DFT results

PET-OMAD-S (machine-learned potential) gives silver indium diselenide [R3̄m] a K0 of 69 GPa. In the lab, AgInSe2 (chalcopyrite, I-42d) shows a bulk modulus of 42 GPa.

DFT-PBE predicts that zirconium trialuminide [Pm3̄m] (in the ZrIr₃ lattice) has a K0 of 152 GPa.

SevenNet-0 (machine-learned potential) predicts that In₂AlPAs₂ [I4̄m2] has a K0 of 58 GPa.

PET-OMAD-S (machine-learned potential) gives ordered AlP₀.₅As₀.₅ [R3m] a K0 of 76 GPa.

PET-OMAD-S (machine-learned potential) gives chalcopyrite copper gallium selenide [I4̄2d] a K0 of 67 GPa. Measurements on it find a bulk modulus of 71 GPa (chalcopyrite).

DFT-PBEsol predicts that KTaSe₃ [Pm3̄m] has a K0 of 73 GPa.

DFT-PBEsol gives Mo3Ag [Pm-3m] a K0 of 245 GPa.

PET-OMAD-S (machine-learned potential) gives strontium hydride [Fm3̄m] a K0 of 36 GPa. Experimentally, SrH2 (P63/mmc) has a bulk modulus of 42.4 GPa (extrapolated to zero pressure from above about 7 GPa, at room temperature, by x-ray diffraction under compression, on a powder).

DFT-PBEsol predicts that ordered Ge₀.₅Si₀.₅C [R3m] (under biaxial strain of -1.2% in the (112̄0) plane) has a K0 of 199 GPa.

DFT (LDA) predicts that LiAu₃ [Pm3̄m] has a K0 of 145 GPa.

PET-OMAD-S (machine-learned potential) predicts that half-Heusler MgPdSb has a K0 of 84 GPa.

DFT (LDA) gives Cs₃Br₂Cl [P3̄m1] a K0 of 22 GPa.

DFT-PBEsol gives cubic rubidium sulphide a K0 of 18 GPa.

DFT-PBEsol gives ordered Mg₀.₅Zn₀.₅S₀.₅Se₀.₅ [P3m1] (under biaxial strain of -1% in the (0001) plane) a K0 of 63 GPa.

PET-OMAD-S (machine-learned potential) gives SrCa₂NBi [P4/mmm] a K0 of 52 GPa.

PET-OMAD-S (machine-learned potential) gives Ga₂AlP₃ [P3m1] a K0 of 80 GPa.